First-principles data

tetragonal CeCu₄Al₂ [I4/mmm]
functional: r2SCAN meta-GGA
incompressibility: 105 GPa

zinc-blende AlP [F4̄3m]
functional: r2SCAN meta-GGA
incompressibility: 90 GPa
observed: bulk modulus 95 GPa

HgGa2O4 [Fd-3m]
functional: r2SCAN meta-GGA
incompressibility: 176 GPa

tetragonal CuInSiS₄ [I4̄]
functional: r2SCAN meta-GGA
incompressibility: 47 GPa

rhombohedral Sr₃Ga₂O₆ [R3̄c]
functional: r2SCAN meta-GGA
incompressibility: 124 GPa

monoclinic PdAl₃ [P2₁/m]
functional: r2SCAN meta-GGA
incompressibility: 112 GPa

C14 Laves phase TiFe₂
functional: r2SCAN meta-GGA
incompressibility: 146 GPa
observed: bulk modulus 193 GPa (powder, energy-dispersive XRD in diamond anvil cell)

K2PbO3 [P63/mcm]
functional: r2SCAN meta-GGA
incompressibility: 69 GPa

hexagonal LiIrGa [P6₃/mmc]
functional: r2SCAN meta-GGA
incompressibility: 156 GPa

tetragonal AgInSiSe₄ [I4̄]
functional: r²SCAN+rVV10
incompressibility: 38 GPa

Hf3N4 [Cmcm]
functional: r2SCAN meta-GGA
incompressibility: 250 GPa
observed: Hf3N4 (cubic Th3P4 type, I-43d): bulk modulus 250 GPa (approximate, preliminary, pressure derivative fixed at 4)

rhombohedral InSn₄Te₅ [R3̄m]
functional: r²SCAN+rVV10
incompressibility: 47 GPa

triclinic Ba₂Ru₇O₁₈ [P1̄]
functional: r²SCAN+U
incompressibility: 134 GPa

TiMn2Al5 [P4/mmm]
functional: r2SCAN meta-GGA
incompressibility: 104 GPa

tetragonal CaDy₃Mn₄Si₄ [P4mm]
functional: r2SCAN meta-GGA
incompressibility: 78 GPa

cubic Tl₆CdBr₈ [Fm3̄m]
functional: r²SCAN+rVV10
incompressibility: 20 GPa